## Ga5LaRu (#123)
PBEsol results
remark: doubtful
N(E) within ~0.2 eV of EF: 0.349 states/eV per atom

## GeHfTe (#129)
PBEsol results
density ρ: 10.11 g/cm^3
mean nearest-neighbour distance: 2.828 Å
lattice constant a: 3.838 Å
c lattice constant: 8.444 Å
average Hf-site bond length (9 nearest neighbors): 2.915 Å
expt.: density = 9.88 g/cm³ (tetragonal, X-ray density), a = 3.87, c = 8.5 Å (tetragonal)

## Ga2AlIn5N8 (P1)
r2SCAN results
remark: doubtful
static dielectric constant κ: 11.7

## ordered Ge0.5Si0.5 (#45)
PBEsol results
cell volume per atom: 19.3 Å^3/atom

## Pt3S2Se3Te (#8)
r2SCAN+D3(BJ) results
remark: without LO-TO splitting
highest-frequency Γ mode without LO–TO splitting: 323 cm^-1

## rock salt GaN, -1% uniaxial deformation along [001]
r2SCAN results
remark: without LO-TO splitting
highest-frequency Γ mode without LO–TO splitting: 313 cm^-1
expt.: unstrained GaN (F-43m): highest zone-centre phonon = 552 cm⁻¹

## Cu2S3 (#43), cell parameters taken from Ag2S3
HSE06 results
remark: doubtful: it relaxed to a cell whose proportions differ from the given one's by over 8%
theoretical minimum direct band gap: 2.354 eV

## AlLi2Se4Tl (#82), biaxial ε∥ = -3%, (001) plane
PET-OMAD-S (machine-learned potential) results
cell volume per atom: 24.1 Å^3/atom

## RbK2TaSe4 (I-42m)
PBEsol results
theoretical bandgap: 2.14 eV

## At2Mg (#137)
optB86b-vdW results
E_form: -0.98 eV per atom

## Ti3Ga (Pmmn)
PBEsol results
electron-phonon interaction constant lambda: 0.461
electronic MFP λe (T = 300 K): 2.374 nm

## Li2O3Pt (#12), 15 GPa
HSE06 results
theoretical minimum direct band gap: 4.006 eV
expt.: Li2O3Pt (C2/m) at ambient pressure: band gap = 2.3 eV (UV-visible reflectance)